Computed values

According to LDA, Ga2TeSe (space group R3m) has a computed Eg^dir of 0.203 eV. Measurements on GaTe0.5Se0.5 (alloy, monoclinic, C2/m) find a band gap of 1.8 eV (nanostructure, photoluminescence).
At the GW (G₀W₀@PBE) level, wurtzite AlN (space group P63mc) (+0.5% biaxial strain parallel to (0001)) shows a computed Eg^dir of 5.535 eV. Measurements on unstrained AlN (wurtzite, P63mc) find a band gap of 6.0 eV (300 K).
According to GW (G₀W₀@PBE), cubic perovskite SrTiO3 (at 10 GPa) has a computed Eg^dir of 3.777 eV. Experiment gives SrTiO3 (cubic perovskite, Pm-3m) at ambient pressure a smallest direct gap of 3.75 eV.
At the PBE0 level, tetragonal Mg3SSe2 (space group I-4m2) shows a computed Eg^dir of 4.471 eV.